{"formula": "rhombohedral CaYTa2O3N3", "sg": "R3", "case": "gap: G0W0, wavelength: 589, thickness: 500", "xc": "G0W0 from r2SCAN", "theoretical Eg (G0W0, target gap for shifting the spectrum) [eV]": 3.25}
{"formula": "alpha-PbO2-type SnO2", "sg": "Pbcn", "experiment": "SnO2 (Pbcn): band gap = 3.74 eV (film, optical transmission)", "xc": "G0W0 from r2SCAN", "theoretical Eg (G0W0, target gap for shifting the spectrum) [eV]": 3.60, "theoretical Eg (G0W0) [eV]": 3.60}
{"formula": "trigonal LiCa3Mg5P5S", "sg": "P3m1", "case": "gap: G0W0, wavelength: 589, thickness: 500", "xc": "G0W0 from r2SCAN", "theoretical Eg (G0W0, target gap for shifting the spectrum) [eV]": 1.62, "theoretical Eg (G0W0) [eV]": 1.62}
{"formula": "trigonal Li2Ca7Mg12P12S2", "sg": "P3m1", "case": "gap: G0W0, wavelength: 589, thickness: 500", "xc": "G0W0 from r2SCAN", "theoretical Eg (G0W0, target gap for shifting the spectrum) [eV]": 2.05, "theoretical Eg (G0W0) [eV]": 2.05}
{"formula": "rhombohedral Hf3O3N2", "sg": "R-3m", "xc": "G0W0 from r2SCAN", "theoretical Eg (G0W0, target gap for shifting the spectrum) [eV]": 4.05, "theoretical Eg (G0W0) [eV]": 4.05}